Hf4CN in Cmmm, (100) surface, 15.2 Å film / DFT-PBE / E_vac − EF: 3.6 eV
rock-salt CsI, (001) surface, 11.5 Å film / DFT-r2SCAN (remark: doubtful: it includes the strain energy of another functional's geometry) / surface formation energy: 0.1 J m-2
ordered InAs0.4Sb0.6 in Cm, neutral V_As (site 1 of 2), 30-atom cell, from the pure elements / r2SCAN+D3(BJ) (remark: doubtful: it includes the strain energy of another functional's geometry) / defect formation enthalpy ΔHf: 2.7 eV
WReS4 in Cm, 2D slab, 1 layer / PBE+D3(BJ) / ⟨dNN⟩: 2.393 Å / thickness excluding van der Waals radii: 3.307 Å / unit-cell edge length a: 3.111 Å / unit-cell parameter b: 5.488 Å
Fe in Fm-3m, (001) surface, 8.5 Å film / PET-MAD-S 1.6 (machine-learned potential) / surface formation energy: 3.7 J m-2; vs observed: Fe (phase not stated): mean surface energy = 1.95 J/m² (crystal-vapor)
Hf2ZrCN2 in P3m1, S substituting for C, 1 in 4 / PET-MAD-S 1.6 (machine-learned potential) / ΔE_sub: 0.5 eV
O2-type LiCoO2, (11-20) surface, 4.2 Å film / PBE+U / EA: 4.6 eV
GaB3P4 in P-43m / DFT (LDA) / me*: 0.24 m_0
YScAlN3 in P3m1 / DFT-PBE / calculated energy band gap: 0.3 eV
ordered Ge0.5Si2.5P4 in Pm / DFT-PBE / formation energy per atom: 0.0 eV atom⁻¹
MgZnCl4 in C2/m, sheet, 2 layers / HSE06@PBE / ionisation energy: 8.9 eV
MgPbI4 in P-3m1, neutral V_I (next to 3 Pb), 24-atom cell / PBE+D3(BJ) / mean outward NN displacement Δr around the defect: -0.225 Å / maximum displacement of a host atom from its unrelaxed position: 0.306 Å
MnBi2Se2Te2 in R3m, 2D slab, 1 layer / rev-vdW-DF2 / magnetization M: 0.7 μB/atom
ordered Hf0.5Zr0.5O2 in Pmmn, (100) surface, 5.4 Å film / PBE0@PBE / EA: 1.2 eV
ZrN in P63/mmc / DFT-PBEsol / unit-cell edge length a: 3.163 Å / lattice parameter c: 5.438 Å
Ni4InSb in P-6m2, (11-20) surface, 8.4 Å film / DFT (LDA) / E_vac − EF: 4.9 eV
ordered MoS1.5Se0.5 in Cm / HSE06@PBE / calculated lowest direct band-gap energy E_dir: 1.965 eV
CdI2-type MgBr2, under -0.5% of biaxial strain in the (0001) plane / HSE06+D3(BJ) / calculated widest gap in the density of states around EF: 5.720 eV / calculated E_LUMO − E_HOMO: 5.720 eV; vs observed: unstrained MgBr2 (P-3m1): band gap = 8.2 eV
ordered Ga0.5Al1.5O3 in R-3, neutral V_Al (site 2 of 2), 40-atom cell, from the pure elements / r2SCAN+rVV10 (remark: doubtful: it includes the strain energy of another functional's geometry) / defect formation enthalpy ΔHf: 11.9 eV
alpha-PbO2-type SnO2 / DFT-r2SCAN / volume per atom: 12 Å3/atom; vs observed: SnO2 (P42/mnm): volume = 11.97 Å³/atom (diffraction)
PbBr2 in P63mc, 2D slab, 3 layers / rev-vdW-DF2 / energy of cleavage: 0.2 J m-2
CaBr2, film with its surfaces parallel to the (001) planes, about 11 Å thick, with Sr for the outermost Ca / DFT (LDA) / EA: 2.3 eV
CuFeCl4 in C2/m, 2D slab, 2 layers / DFT (LDA) / magnetization M: 0.8 μB/atom
CrSBr, sheet / DFT-HSE06 / calculated energy band gap: 2.0 eV
In4AlGaN6 in Cm / PBE+D3(BJ) (remark: doubtful: it includes the strain energy of another functional's geometry) / formation energy per atom: -0.3 eV atom⁻¹
Ge5Si in I-4m2 / GFN1-xTB (tight binding) / calculated widest gap in the density of states around EF: 0.216 eV / calculated E_LUMO − E_HOMO: 0.216 eV
SiC3 in P-4m2 / DFT-r2SCAN (remark: doubtful: the cell and its end members may not have kept one structure) / alloy formation energy referenced to the Fd-3m phases of carbon and silicon: 391.4 meV atom⁻¹
corundum-type In2O3 in R-3c, (0001) surface, 9.8 Å film / HSE06@PBE / EA: 5.0 eV; vs observed: In2O3 (Ia-3): electron affinity = 4.5 eV
NaSnN in P63mc, (11-20) surface, 5.0 Å film / DFT-PBEsol / ⟨dNN⟩: 2.139 Å / z_max − z_min of the slab's atomic positions: 4.979 Å / shortest interatomic distance d_min: 2.006 Å
B4 ZnO / HSE06@PBE / calculated energy band gap: 2.5 eV; vs observed: band gap = 3.2 eV (300 K)
NbWSeS3 in Cm / PBE+D3(BJ) / volume per atom: 19 Å3/atom
Ag2Cu, (0001) film, about 13 Å thick ({111} on the underlying cubic axes), with Cd for the outermost Ag / DFT (LDA) (remark: doubtful: the k-mesh, or the interpolation on it, may be too coarse) / E_vac − EF: 4.5 eV